First-principles data

InS (space group P-6m2, No. 187), on the lattice of InSe by PBE0@PBE -> calculated lowest direct bandgap 1.705 eV [observed: unstrained InS (orthorhombic, Pnnm): smallest direct gap 2.58 eV (single crystal, 10 K, optical absorption)]
GaInNSb (space group Pmm2, No. 25) by PBE -> ⟨v_F⟩ 7.210 10⁵ m/s
RuCoPdNi (space group Pmmm), +1.5% biaxial strain in the (001) plane by PBE -> average DOS within approximately ±0.2 eV of the Fermi level 1.307 states/eV per atom, electron spin polarization in an energy window around E_F -23.17 %, largest on-site spin moment 1.860 μ_B, energy relative to the unstrained structure 4.722 meV/atom, mean in-plane stress (negative in compression) 4.017 GPa
Sr2HfPbO6 (space group P4/mmm) by MACE-MPA-0 (machine-learned potential) -> compression modulus 137 GPa
WP (space group P-6m2, No. 187), at 10 GPa by PBEsol -> average DOS within approximately ±0.2 eV of the Fermi level 0.354 states/eV per atom, ⟨v_F⟩ 7.254 10⁵ m/s
ordered SnS1.5Se0.5 (space group Cm, No. 8), +0.75% biaxial strain in the (100) plane by PBE+D3 -> energy relative to the unstrained structure 1.081 meV/atom, mean in-plane stress (negative in compression) 0.974 GPa
ordered ZnS0.5Se0.5 (space group P3m1, No. 156), +3% uniaxial strain along [11-20] by r2SCAN -> volume per atom 21.4 Å³/atom
TiSiO4 (space group Ima2, No. 46), at 3 GPa by r2SCAN (remark: doubtful) -> reciprocal of the direction-averaged inverse hole effective mass 1.865 m₀